Formula & Space group & Functional & Result & experiment \\
\hline
CZGSe (Cu$_{2}$ZnGeSe$_{4}$) & Pmn2$_{1}$ & PET-OMat-S (machine-learned potential) & shear modulus (Hill average) 27.80 GPa; Young's modulus (Hill average) 72.10 GPa; Poisson's ratio (Hill average) 0.297; longitudinal speed of sound in a polycrystal 4.238 km/s; transverse speed of sound in a polycrystal 2.279 km/s; elastic Debye temperature 268.2 K & Cu2ZnGeSe4 (I-42m): Debye temperature = 260 K (polycrystal, from elastic constants, from ultrasonic pulse-echo speeds of sound) \\
C$_{5}$H$_{5}$I$_{3}$GaN & P2$_{1}$/c & PET-MAD-S 1.6+D3(BJ) (machine-learned potential) & shear modulus (Hill average) 5.02 GPa; Young's modulus (Hill average) 12.55 GPa; Poisson's ratio (Hill average) 0.249 & - \\
Hf$_{3}$Pt$_{5}$ & Pbam & PET-OMAD-S (machine-learned potential) & shear modulus (Hill average) 32.39 GPa; Young's modulus (Hill average) 92.20 GPa; Poisson's ratio (Hill average) 0.423; longitudinal speed of sound in a polycrystal 3.643 km/s; transverse speed of sound in a polycrystal 1.329 km/s; elastic Debye temperature 174.4 K & - \\
HgMg$_{3}$S$_{3}$Te & R3m & DFT-r2SCAN & shear modulus (Hill average) 17.13 GPa; Young's modulus (Hill average) 46.33 GPa; elastic constant C11 82.44 GPa; elastic constant C12 39.85 GPa; elastic constant C13 34.45 GPa & - \\